{"compound": "trigonal GeSSe", "space_group": "#156", "method": "SCAN", "calculated band gap Eg [eV]": 0.19}
{"compound": "tetragonal γ-lithium aluminium oxide (001) surface", "system": "7.8 Å thick film", "method": "GGA-PBE", "remark": "doubtful: it includes the strain energy of another functional's geometry", "specific surface energy [J/m2]": 1.62}
{"compound": "trigonal CdHg2S3 (11-20) surface", "space_group": "#156", "system": "6.2 Å thick film", "method": "GGA-PBEsol", "mean NN distance [Å]": 2.480, "slab thickness between the outermost nuclei [Å]": 4.480, "separation of the closest pair of atoms [Å]": 2.452}
{"compound": "trigonal LaY2N3", "space_group": "#164", "method": "GGA-PBEsol", "lattice parameter a [Å]": 3.519, "lattice parameter c [Å]": 8.685}
{"compound": "dhcp aluminium", "method": "LDA", "average DOS within approximately ±0.2 eV of the Fermi level [states/eV per atom]": 0.423, "mean Fermi velocity ⟨vF⟩ [10⁵ m/s]": 12.56}
{"compound": "greenockite (cadmium monosulfide)", "system": "(11-20) face, 10.5 Å thick film", "method": "SCAN", "remark": "doubtful: it includes the strain energy of another functional's geometry", "specific surface energy [J/m2]": 0.43}
{"compound": "β-gallium sesquioxide (100) surface", "system": "6.0 Å thick film", "method": "HSE06@PBE", "electron affinity [eV]": 4.45, "observed": "electron affinity 4 eV (single crystal, (100) face, photoemission spectroscopy)"}
{"compound": "monoclinic Nb2AsN", "space_group": "#7", "method": "PET-MAD-S 1.6 (machine-learned potential)", "V/N [A^3/atom]": 15.3}
{"compound": "SiV2MoO10", "space_group": "P-4", "system": "sheet, 1 layer", "method": "PBE+D3(BJ)", "E_f [eV per atom]": -2.13}
{"compound": "orthorhombic Hf2VCN2 (010) surface", "space_group": "#44", "system": "4.4 Å thick film", "method": "GGA-PBEsol", "remark": "not the ground state; doubtful", "electron work function [eV]": 2.82}
{"compound": "trigonal Hf2ZrS6", "space_group": "#162", "system": "two-dimensional crystal, 2 monolayers", "method": "HSE06@PBE", "ionization potential (IP) [eV]": 6.88}
{"compound": "WMo", "system": "(100) film, about 8 Å thick, with Ta for the outermost Mo", "method": "GGA-PBE", "mean NN distance [Å]": 2.673, "thickness d from the bottommost to the topmost atom [Å]": 6.382, "nearest-neighbor distance between a substituted site and the rest of the film [Å]": 2.744}
{"compound": "Cd5Se2Te3", "space_group": "Cm", "system": "(010) surface, 9.1 Å film", "method": "HSE", "electron affinity [eV]": 3.88}
{"compound": "orthorhombic carborundum (100) surface", "space_group": "#40", "system": "4.3 Å thick film", "method": "optB86b-vdW", "remark": "doubtful: it includes the strain energy of another functional's geometry", "specific surface energy [J/m2]": 0.71, "observed": "SiC (phase not stated): mean surface energy 2.8 J/m² (ceramic)"}
{"compound": "monoclinic Hf2Nb2CN3", "space_group": "#6", "method": "GGA-PBEsol", "average DOS within approximately ±0.4 eV of the Fermi level [states/eV per atom]": 0.302}
{"compound": "Mg3Lu", "system": "(111) film, about 10 Å thick", "method": "revPBE", "average DOS within approximately ±0.2 eV of the Fermi level [states/eV per atom]": 0.794}